{"compound": "monoclinic Na2In2SiS6", "space_group": "Cc", "method": "r²SCAN+D4", "calculated band gap [eV]": 2.84, "measured": "band gap 3.27 eV (monoclinic)"}
{"compound": "hexagonal copper hydride", "space_group": "P63mc", "method": "AM05", "lattice constant a [Å]": 2.820, "lattice constant c [Å]": 4.476, "measured": "a = 2.893, c = 4.614 Å (wurtzite)"}
{"compound": "hexagonal Y5Pb3", "space_group": "P63/mcm", "method": "HSE06", "lattice constant a [Å]": 9.019}
{"compound": "monoclinic Na2CdSnS4", "space_group": "C2", "method": "SCAN", "volume [Å³/atom]": 26.4}
{"compound": "BIBO (bismuth triborate)", "method": "RPBE", "remark": "it relaxed far from the starting structure", "electronic permittivity": 3.24, "measured": "electronic permittivity 2.9 (monoclinic, single crystal, along b, 300 K, polarized IR reflectivity)"}
{"compound": "AlB2-type ScB2", "space_group": "P6/mmm", "method": "optB86b-vdW", "isotropic shear modulus [GPa]": 198, "isotropic Young's modulus [GPa]": 443, "isotropic Poisson's ratio": 0.121, "elastic constant C11 [GPa]": 500, "elastic constant C12 [GPa]": 49.7, "elastic constant C13 [GPa]": 71.1, "measured": "Young's modulus 480 GPa (experiment quoted from Levchenko et al.)"}
{"compound": "monoclinic zirconium trisulfide", "space_group": "P21/m", "method": "r²SCAN0", "highest phonon at Γ with LO-TO splitting [cm⁻¹]": 571}
{"compound": "rock-salt barium selenide", "space_group": "Fm-3m", "method": "PBE", "volume [Å³/atom]": 36.9, "measured": "volume 35.94 Å³/atom (diffraction)"}
{"compound": "orthorhombic barium nickel fluoride", "space_group": "Cmc21", "method": "PBE", "static dielectric constant": 12.8}
{"compound": "tolbachite (CuCl2)", "space_group": "C2/m", "method": "PBE0", "formation energy [eV/atom]": -0.74, "measured": "formation enthalpy -218 kJ/mol (298 K)"}
{"compound": "tetragonal thorium oxyselenide", "space_group": "P4/nmm", "method": "B3LYP", "volume [Å³/atom]": 19.8, "measured": "volume 18.88 Å³/atom (100 K, diffraction)"}
{"compound": "α-lithium orthoborate", "method": "B3LYP", "calculated least direct gap [eV]": 7.58}
{"compound": "cubic Ru2VGe", "space_group": "Fm-3m", "method": "PET-OMat (a learned potential that was trained on PBE), at its own relaxed structure and not DFT's", "volume [Å³/atom]": 13.7}
{"compound": "NaCl-type dysprosium arsenide", "method": "PBE0", "lattice constant a [Å]": 5.805, "measured": "a = 5.789 Å (NaCl structure)"}
{"compound": "orthorhombic yttrium orthoaluminate", "space_group": "Pnma", "method": "B3LYP", "lattice constant a [Å]": 5.377, "lattice constant b [Å]": 7.415, "lattice constant c [Å]": 5.207, "measured": "a = 5.33, b = 7.37, c = 5.18 Å (on the paper's own axes)"}
{"compound": "Magnéli phase W10O29", "method": "r²SCAN+U", "spin moment of W [μB]": 0.08}
{"compound": "AlSb", "space_group": "F-43m", "method": "HSEsol", "TO phonon at Γ [cm⁻¹]": 323, "measured": "zone-centre TO phonon 319 cm⁻¹ (300 K)"}
{"compound": "monoclinic NaSb", "space_group": "P21/c", "system": "on the r2SCAN+rVV10 structure", "method": "QSGW with the vertex", "calculated band gap [eV]": 1.10, "measured": "band gap 0.82 eV"}
{"compound": "LaCuOSe", "space_group": "P4/nmm", "method": "LAK", "volume [Å³/atom]": 19.0, "measured": "volume 18.19 Å³/atom (diffraction)"}
{"compound": "FeB-type MnB", "space_group": "Pnma", "method": "optB88-vdW", "spin moment of Mn [μB]": 1.83}
{"compound": "ilmenite nickel titanate", "method": "HSEsol", "highest phonon at Γ with LO-TO splitting [cm⁻¹]": 804}
{"compound": "CdCl2-type nickel iodide", "space_group": "R-3m", "method": "r2SCAN", "cohesive energy [eV per atom]": 2.72, "measured": "cohesive energy 2.48 eV per atom (heats of formation)"}
{"compound": "CsCl-type LaAg", "space_group": "Pm-3m", "method": "revPBE", "isotropic shear modulus [GPa]": 14.8, "isotropic Young's modulus [GPa]": 40.2, "isotropic Poisson's ratio": 0.356, "elastic constant C11 [GPa]": 58.3, "elastic constant C12 [GPa]": 40.6, "elastic constant C13 [GPa]": 40.6, "measured": "C11 60.3 GPa (270 K, elastic constant measurement), C12 43.2 GPa (270 K, elastic constant measurement)"}
{"compound": "pyrochlore Y2Ti2O7", "space_group": "Fd-3m", "method": "r2SCAN", "volume [Å³/atom]": 11.7, "measured": "volume 11.70 Å³/atom (293 K, diffraction)"}
{"compound": "triclinic silver dimolybdate", "method": "r²SCANh", "static dielectric constant": 15.7, "measured": "static permittivity 13.3 (ceramic, microwave, sintered at 460 C)"}
{"compound": "tetragonal ordered In0.5Al0.5P", "space_group": "I-42d", "method": "PBE", "volume [Å³/atom]": 23.4}
{"compound": "thiospinel CuV2S4", "method": "revTPSS", "remark": "in its own antiferromagnetic order", "magnetic moment [μB/atom]": 0.00}
{"compound": "cubic ZnCr2Se4", "space_group": "Fd-3m", "method": "r²SCAN-L", "calculated least direct gap [eV]": 1.08, "measured": "optical gap 1.3 eV (spinel, 298 K)"}
{"compound": "C15 YIr2", "method": "LAK", "volume [Å³/atom]": 18.4, "measured": "volume 17.75 Å³/atom (diffraction)"}
{"compound": "tetragonal zinc bromide", "space_group": "I41/acd", "method": "HSE06", "remark": "it relaxed far from the starting structure", "formation energy [eV/atom]": -1.07, "measured": "formation enthalpy -77 kcal/mol (298 K)"}
{"compound": "monoclinic boron sulfide", "space_group": "P21/c", "method": "r2SCAN", "volume [Å³/atom]": 21.3, "measured": "volume 20.04 Å³/atom (diffraction)"}
{"compound": "CdI2-type germanium diiodide", "system": "on the r2SCAN+rVV10 structure", "method": "G0W0 from r²SCAN", "calculated least direct gap [eV]": 2.91, "measured": "band gap 2.59 eV (optical measurement)"}